Computed values

Compound  Space group  Case  Method  Volume per atom [Å³ per atom]  observed
Hf<sub>2</sub>PtS<sub>2</sub>Se<sub>4</sub>  P3m1, No. 156  -  rev-vdW-DF2  23  -
ordered Ba<sub>0.5</sub>Sr<sub>0.5</sub>Cl<sub>2</sub>  P4/mmm, No. 123  -  DFT-PBEsol  30  -
AuSbS<sub>2</sub>  P3m1, No. 156  -  PW91  27  -
Li<sub>2</sub>CaSiO<sub>4</sub>  I-42m, No. 121  P = 7.5 GPa  PET-MAD-S 1.6 (machine-learned potential)  10  Li2CaSiO4 (I-42m) at ambient pressure: volume 10.33 Å³/atom (diffraction)
hexagonal CdS  -  uniaxial strain ∥ [11-20]: +2%  Stillinger-Weber (force field)  25  unstrained CdS (P63mc): volume 25.12 Å³/atom (diffraction)
Sn<sub>2</sub>Al  I4/mmm, No. 139  uniaxial strain ∥ [110]: -4.5%  DFT-PBE  24  -
ScAu<sub>2</sub>FeO<sub>4</sub>  C2/m, No. 12  -0.5% isotropic strain within the (001) plane  DFT-PBE  13  -
AuGaSeTe  P3m1, No. 156  P = 2 GPa  DFT-PBE  28  -